Compound  Space group  experiment  Functional  low-frequency dielectric constant
ZnAl2O4 spinel  Fd-3m  static permittivity = 8.5 (microwave dielectric measurement)  B3LYP  8.9
cubic cadmium difluoride  -  static permittivity = 8.33 (300 K, at 0.1-10 MHz)  r2SCANh  7.8
monoclinic gallium sesquioxide  -  static permittivity = 9.93  r2SCAN+rVV10  10.9
Sr2InNbO6  P21/c  Sr2InNbO6 (phase not stated): static permittivity = 26 (ceramic, microwave frequency)  r²SCAN  24.7